Computed values

1. kawazulite (Bi2Te2Se), uniaxial strain ε = -3% along [1-100]: r2SCAN+D3(BJ) a 4.215 Å, unit-cell parameter c 31.19 Å, crystal density 7.663 g/cc, average nearest-neighbor distance 3.031 Å, min. Te–1NN distance 3.020 Å, maximum first-shell bond length around tellurium 3.036 Å; vs observed: unstrained Bi2Te2Se (kawazulite, R-3m): density = 7.5 g/cm³; unstrained Bi2Te2Se (tetradymite type, R-3m): a = 4.28, c = 29.86 Å (hexagonal axes)
2. ruthenium germanide RuGe in #191, with the lattice vectors of FeGe: r2SCAN+rVV10 net spin moment 0.4 μB per atom
3. Hf2N2Se in #194, -0.75% biaxial strain parallel to (0001): HSE06 atomic volume 15 Å^3/atom
4. ilmenite-type MnNiO3 in #148: r2SCAN atomic volume 9 Å^3/atom
5. ordered Mg0.25Hg0.25Zn0.5Se in #115: PET-OMAD-S+D3(BJ) (machine-learned potential) atomic volume 24 Å^3/atom
6. Nb3Rh in Pm-3n, +1.5% biaxial strain in the (001) plane, other dimensions held: PBEsol theoretical band-gap energy 0.0 eV; vs observed: unstrained Nb3Rh (Pm-3n): band gap = 0 eV (a metal, no gap)
7. AgAlSiSe4 in #82: PBEsol c13 32.53 GPa, c33 56.06 GPa, c44 29.64 GPa, Poisson's ratio from the Hill-averaged bulk and shear moduli 0.270, polycrystalline longitudinal sound velocity 3.715 km/s, shear sound speed (polycrystalline) 2.085 km/s
8. CaYNi2 intermetallic in #123: r2SCAN formation energy from the elements -0.1 eV/atom
9. ZnAlBO4 in I-4, at 4 GPa: PBEsol lowest optical phonon frequency at Γ (imaginary shown as negative) 186.5 cm-1, relative permittivity εr (electronic contribution, averaged over directions) 3.181, polarization-averaged long-wavelength refractive index 1.783, extraordinary minus ordinary refractive index -0.004
10. LuZrN2 in R-3m: r2SCAN+D3(BJ)+SOC theoretical band-gap energy 0.0 eV
11. copper scandium aluminum sulfide Cu2ScAlS4 in #121: PBEsol average electron effective mass 1.06 mₑ
12. Y2CBr2 in #166, shear strain of +2.4% between the [11-20] and [0001] directions: HSE06+D3 (remark: without LO-TO splitting) highest-frequency Γ mode without LO–TO splitting 523 cm-1
13. ordered Cd0.6Hg0.4S0.8Te0.2 in #44, at 1 GPa: PBEsol (remark: without LO-TO splitting) highest-frequency Γ mode without LO–TO splitting 277 cm-1
14. HfSe2 in R-3m: HSE06+D3(BJ) lowest optical phonon frequency at Γ (imaginary shown as negative) 108.6 cm-1
15. sodium lithium yttrium phosphide NaLi2YP2 in #164, with the lattice vectors of NaLi2YAs2: HSE06 theoretical band-gap energy 1.1 eV
16. open-framework Si (Si24) in #63, -1% biaxial strain parallel to (010): HSE06 (remark: without LO-TO splitting) highest-frequency Γ mode without LO–TO splitting 555 cm-1; vs observed: unstrained Si (diamond cubic, Fd-3m): highest zone-centre phonon = 520 cm⁻¹ (single crystal, micro-Raman)
17. TiAu2Cd intermetallic in #225: rev-vdW-DF2 electronic density of states near the Fermi level (within about 0.2 eV) 0.580 states/eV per atom, mean Fermi speed 4.637 10⁵ m/s
18. ZnPd2Cu in Fm-3m, -1.6% biaxial strain in the (110) plane: HSE03 lowest optical phonon frequency at Γ (imaginary shown as negative) 151.7 cm-1
19. ZnSiPSb in Cc: PBEsol (remark: doubtful) total (electronic + ionic) dielectric constant 16
20. Ga5NP4 in #44, with the lattice vectors of Al5NP4: B3LYP theoretical band-gap energy 1.5 eV
21. rhodium aluminum sulfide RhAl3S6 in #148, uniaxial strain ε = +1.6% along [0001]: PBEsol (remark: doubtful) relative permittivity εr (electronic contribution, averaged over directions) 11.42, polarization-averaged long-wavelength refractive index 3.380
22. CsKH2Br4 in I422: SevenNet-0+D3(BJ) (machine-learned potential) formation energy from the elements -1.2 eV/atom
23. Ag2HgGeS4 in #121: evGW0@r2SCAN theoretical band-gap energy 1.2 eV
24. TlAsTe2 in #160: r2SCAN (remark: doubtful) directional harmonic mean hole mass ⟨1/mh*⟩⁻¹ 0.679 mₑ